Calculated properties

Measurements on Si0.5Ge0.5 (alloy, amorphous) find an optical gap of 1.43 eV (film, hydrogenated a-Si,Ge:H, about 50 at.% Ge, magnetron sputtered, Tauc plot). HSE03 gives zinc-blende SiGe in F-43m a theoretical VBM–CBM gap of 1.03 eV.
Experimentally, CsPbBr3 (Pnma) at ambient pressure has a hole mass of 0.24 m_e (single crystal, angle-resolved photoelectron spectroscopy). LDA predicts that cubic CsPbBr3 (at 3 GPa) has a mh* (harmonic average over directions) of 0.091 m₀.
When unstrained SnS2 (P-3m1) is measured, the density is 4.5 g/cm³ (288 to 298 K). When unstrained SnS2 (berndtite-4H, P63mc) is measured, a = 3.65, c = 11.8 Å. PBE+D3(BJ) gives 4H-SnS2 in P63mc (-1.6% biaxial strain in the (0001) plane) an a of 3.610 angstrom, a unit cell dimension c of 11.80 angstrom, a calculated density of 4.561 g/cm³, an average nearest-neighbour interatomic distance of 2.567 angstrom, a minimum first-shell coordination distance d_min of S of 2.567 angstrom and a maximum distance from S to its first-shell neighbors of 2.568 angstrom.
PBE+D3(BJ) predicts that WMoP2I2 in P-6m2 has an atomic volume of 19.4 Å³ per atom.
GGA-PBEsol gives V2O2Se in I4/mmm (remark: doubtful) a calculated density of 5.789 g/cm³.
SevenNet-0 (machine-learned potential) predicts that Pb2ZrNbO6 in R3m has a total energy with respect to the P4/mmm structure of -12.78 meV per atom.
revPBE gives SnSiO4 in Cmmm an atomic volume of 10.5 Å³ per atom.
GGA-PBE gives Y3AlSi6N8O6 in Cm (remark: doubtful: it includes the strain energy of another functional's geometry) an E_f of -1.98 eV per atom.
MACE-MPA-0 (machine-learned potential) gives Hf3ZrN4 in Cmmm (+1.5% biaxial strain in the (001) plane) a strain energy of 7.157 meV per atom and an average in-plane normal stress (+ tensile, − compressive) of 6.319 GPa.
GGA-PBEsol gives MnCoBi in Pnma an average DOS within approximately ±0.4 eV of the Fermi level of 0.747 states/eV per atom, a DOS spin polarization near EF of -11.86 % and a largest local spin magnetic moment μ_spin of 3.361 Bohr magnetons.
optB88-vdW gives ZnMnTe2 in Pmmm (+2.25% biaxial strain in the (010) plane, other dimensions held) an average DOS within approximately ±0.4 eV of the Fermi level of 0.251 states/eV per atom, a largest local spin magnetic moment μ_spin of 4.206 Bohr magnetons, a strain energy of 9.863 meV per atom and an average in-plane normal stress (+ tensile, − compressive) of 2.808 GPa.
GGA-PBEsol gives BaSnPCl in R3m a calculated density of 4.336 g/cm³, an average nearest-neighbour interatomic distance of 2.912 angstrom, an a of 4.250 angstrom, a unit cell dimension c of 23.68 angstrom and a mean distance between the tin site and the 6 closest atoms of 3.248 angstrom.
As measured, V5Si3 (I4/mcm) has a volume of 13.21 Å³/atom (diffraction). GGA-PBE predicts that V5Si3 in P63/mcm has an atomic volume of 13.2 Å³ per atom.
SevenNet-l3i5 (machine-learned potential) gives Mn2Ni4HgSi in R-3m (remark: without LO-TO splitting) a top zone-centre optical mode of 330 cm⁻¹.
GGA-PBE gives Zr2VRu3Si3 in Amm2 an atomic volume of 15.2 Å³ per atom.
MACE-MPA-0 (machine-learned potential) gives CrP in P63/mmc a total energy with respect to the Pnma structure of 446.7 meV per atom.
PET-OMat-S (machine-learned potential) gives TiSnS2Se2 in Cm (-2.4% uniaxial strain along [100]) an atomic volume of 23.8 Å³ per atom.
r²SCAN gives In5P3Sb2 in I-4m2 a C33 of 80.75 GPa, a C44 of 35.56 GPa, a νH of 0.286, an empirical-model Hv of 4.232 GPa, a longitudinal sound velocity vl (polycrystalline) of 4.256 km/s and a shear sound speed (polycrystalline) of 2.330 km/s.
MACE-MPA-0 (machine-learned potential) predicts that Fe6PtNi in P-6m2 has a C44 of 33.48 GPa, a νH of 0.406, a longitudinal sound velocity vl (polycrystalline) of 4.253 km/s, a shear sound speed (polycrystalline) of 1.692 km/s and an elastic Debye temperature θD of 245.9 K.
GGA-PBE gives BiTaO4 in I41/amd (remark: doubtful: it includes the strain energy of another functional's geometry) a total energy with respect to the Cmmm structure of -21.76 meV per atom.
r²SCAN gives Al2AsSb in P-4m2 an atomic volume of 26.0 Å³ per atom.
GGA-PBE predicts that NbWO4 in Cmmm (-1.6% uniaxial strain along [100]) has a strain energy of 5.301 meV per atom and a uniaxial tensile stress (negative in compression) of -9.044 GPa.
GGA-PBEsol gives Ti3VO8 in P-4m2 (at 7.5 GPa) a net magnetization of 0.08 μ_B/atom.
PET-MAD-S 1.6 (machine-learned potential) predicts that delta1-MoN (remark: doubtful: it includes the strain energy of another functional's geometry) has an energy relative to the NiAs-type phase of 74.74 meV per atom.
GGA-PBE gives Ta2VNbO10 in Amm2 (at 15 GPa) (remark: doubtful) a mh* (harmonic average over directions) of 1.203 m₀.
LAK predicts that TiWN in Cm (remark: doubtful: it includes the strain energy of another functional's geometry) has an E_f of -0.82 eV per atom.
GGA-PBE predicts that FeMn2Pt in Pmmm (remark: not the ground state; doubtful) has a net magnetization of 0.49 μ_B/atom.
PW91 predicts that a sheet of MgCaCl4 has a valence band maximum below the vacuum level of 8.26 eV.
r²SCAN gives PdPt3SiGe3 in Pm a minimum first-shell coordination distance d_min of Ge of 2.474 angstrom and a maximum distance from Ge to its first-shell neighbors of 3.017 angstrom.
GGA-PBE gives Li2FeTe2 in P-4m2 (+1% biaxial strain in the (001) plane) (remark: not the ground state) an out-of-plane strain normal to (001) of -0.902 %.
GGA-PBE gives HfGeO4 in P-4m2 a theoretical VBM–CBM gap of 1.00 eV.
WC predicts that a 2D sheet of GeIn2Te4 (+0.75% biaxial strain in its plane) has an average DOS within approximately ±0.2 eV of the Fermi level of 0.227 states/eV per atom.